First-principles data

γ-CuTi-type AgTi, uniaxially strained by +1.6% along [110] by EAM (force field) (remark: without LO-TO splitting) → top zone-centre optical mode 258 cm^-1
Al5GaP6 (space group P-4m2, No. 115), at a pressure of 1 GPa by GGA-PBEsol (remark: without LO-TO splitting) → top zone-centre optical mode 484 cm^-1
ordered AgIn0.5Ga0.5Se0.5Te1.5 (space group P1, No. 1), at a pressure of 6 GPa by r²SCAN (remark: doubtful: this method may have relaxed the cell to another structure than the given one; without LO-TO splitting) → top zone-centre optical mode 262 cm^-1
GeNi2 (space group P63/mmc, No. 194), (11-20) plane strained biaxially by -1% by PET-OMat-S (machine-learned potential) (remark: without LO-TO splitting) → top zone-centre optical mode 295 cm^-1
Be7CdS5Se3 (space group P3m1, No. 156), (0001) in-plane biaxial strain of +1.5%, no out-of-plane cell relaxation by r²SCAN (remark: without LO-TO splitting) → top zone-centre optical mode 626 cm^-1
In2Te4Zn (space group P-42m, No. 111) by GGA-PBEsol (remark: without LO-TO splitting) → top zone-centre optical mode 179 cm^-1; vs experimental value: In2Te4Zn (I-4): highest zone-centre phonon 171 cm⁻¹ (far-infrared reflectivity)
InGa2BP4 (space group Pm) by GGA-PBEsol (remark: without LO-TO splitting) → top zone-centre optical mode 626 cm^-1
HfO2 (space group Pmn21, No. 31), +3.38% [100]/[010] shear strain by GGA-PBEsol (remark: without LO-TO splitting) → top zone-centre optical mode 682 cm^-1; vs experimental value: unstrained HfO2 (monoclinic, P21/c): highest zone-centre phonon 774 cm⁻¹ (highest Raman-active mode, Raman spectroscopy)
SnPb3Se2Te2 (space group Fmm2) by r²SCAN (remark: without LO-TO splitting) → top zone-centre optical mode 131 cm^-1
ZnBiTe (space group Pmn21) by r²SCAN (remark: without LO-TO splitting) → top zone-centre optical mode 146 cm^-1
LaS2 (space group C2/m) by GGA-PBEsol (remark: without LO-TO splitting) → top zone-centre optical mode 412 cm^-1
LaLuTa2O8 (space group C2) by PBE0-1/3 (remark: without LO-TO splitting) → top zone-centre optical mode 838 cm^-1
ordered CdSn0.5Ge0.5As2 (space group I-42m, No. 121) by r²SCAN (remark: without LO-TO splitting) → top zone-centre optical mode 261 cm^-1
HfO4Sr2 (space group Pbam, No. 55), (001) plane strained biaxially by +1.5% by PET-OMat-S (machine-learned potential) (remark: without LO-TO splitting) → top zone-centre optical mode 600 cm^-1
CaPdAl6 (space group P4/mmm), -1.6% biaxial strain in the (001) plane by MACE-MPA-0 (machine-learned potential) (remark: without LO-TO splitting) → top zone-centre optical mode 363 cm^-1
ordered NbW0.5Mo0.5 (space group Pmmm, No. 47) by DFT-LDA (remark: without LO-TO splitting) → top zone-centre optical mode 280 cm^-1